Calculated properties

BiSnSbTe4 in C2/m by r2SCAN → DOS near E_F (about ±0.4 eV) 0.374 states/eV per atom
TlPt5Si in P4/mmm, under +2.25% of biaxial strain in the (001) plane (on the ordered crystal's own axes) by revTPSS (remark: doubtful) → DOS near E_F (about ±0.4 eV) 0.456 states/eV per atom
Al2InP2As in P3m1, cadmium incorporated on the indium sublattice, 11.1% Cd by r2SCAN → lattice constant a 3.991 Å, unit cell dimension c 9.940 Å, average nearest-neighbor distance at the 4-coordinate dopant site 2.552 Å, volumetric strain based on volume per atom -0.299 %
hcp Al in P6_3/mmc by r2SCAN (remark: doubtful) → DOS near E_F (about ±0.4 eV) 0.339 states/eV per atom
2H-WTe2 in P6_3/mmc, 2D sheet, 4 layers by r2SCAN → ionization potential (IP) 4.72 eV
ordered CdSe0.75S0.25 in P-43m, tellurium incorporated on the sulfur sublattice, 1 in 4 by PET-MAD-S 1.6+D3(BJ) (machine-learned potential) → ΔE_sub 0.67 eV
wittichenite (BiCu3S3), lead incorporated on the bismuth sublattice, 1 in 4 by PET-OMAD-S (machine-learned potential) → ΔE_sub -0.19 eV
GaScO3 in R32 by MACE-MPA-0+D3(BJ) (machine-learned potential) → volume per atom 10.8 A^3/atom
In2AsSb in R3m by PBEsol → volume per atom 31.4 A^3/atom
rutile GeO2, (110) facet, 9.5 Å film by LDA (remark: doubtful: it includes the strain energy of another functional's geometry) → surface energy γ 1.34 J/m^2
SnCuInAg in Pmn2_1 by SevenNet-l3i5 (machine-learned potential) → E_f 0.06 eV/atom
TiMgB4 in P6/mmm, (11-20) facet, 6.0 Å film by PET-MAD-S 1.6 (machine-learned potential) → surface energy γ 3.25 J/m^2
MoSeTe in Pnma, 2D sheet, 3 layers by r2SCAN+D3(BJ)-ATM → ionization potential (IP) 5.05 eV
alpha-SnO in P4/nmm, 2D sheet, 4 layers by optB86b-vdW → CBM depth below vacuum 4.07 eV [measured: SnO (P4/nmm): electron affinity = 3.8 eV (printed film about 4 nm thick, UPS)]
ordered AlTa0.25Nb0.75O4 in Immm, neutral niobium antisite on the aluminum site (site 2 of 2), 24-atom cell, from the pure elements by PBE (remark: doubtful: it includes the strain energy of another functional's geometry) → energy of formation 1.50 eV
PdPtSi2 in Pmn2_1, (100) facet, 7.1 Å film by PBEsol → workfunction 4.89 eV
orthorhombic GeS, 2D sheet, 3 layers by PBE0@PBE → ionization potential (IP) 5.58 eV [measured: GeS (orthorhombic layered, Pnma): ionisation energy = 5.74 eV (XPS)]
SiGe in P-1 by HSE06 (remark: doubtful: the step to a band edge, which was taken from another method's bands, may not hold here) → calculated largest E_g near the Fermi energy 1.174 eV, calculated HOMO-LUMO energy gap ΔE_HL 1.174 eV [measured: Si0.5Ge0.5 (alloy, amorphous): optical gap = 1.43 eV (film, hydrogenated a-Si,Ge:H, about 50 at.% Ge, magnetron sputtered, Tauc plot)]
AgBiOCl2 in Cmcm, sheet, 1 layer by rev-vdW-DF2 (remark: doubtful) → direction-averaged hole mass m_h (harmonic mean) 1.491 m₀
LiBiF6 in R-3, neutral Li vacancy, 32-atom cell by LDA → calculated largest E_g near the Fermi energy 2.282 eV, calculated HOMO-LUMO energy gap ΔE_HL 0.000 eV
CdMg5O6 in C2/m, (100) facet, 9.2 Å film by LDA → calculated band gap E_g 0.88 eV
K2Sn2CTe in P3m1, (11-20) surface, 5.7 Å film by PBEsol → surface energy γ 0.09 J/m^2
Ir, neutral iridium interstitial, 27-atom cell by r2SCAN → DOS near E_F (about ±0.4 eV) 0.879 states/eV per atom
rock-salt ScN in Fm-3m, hafnium incorporated on the scandium sublattice, 1 in 16 by PBEsol → lattice constant a 4.472 Å, average nearest-neighbor distance at the 6-coordinate dopant site 2.205 Å, volumetric strain based on volume per atom -0.056 %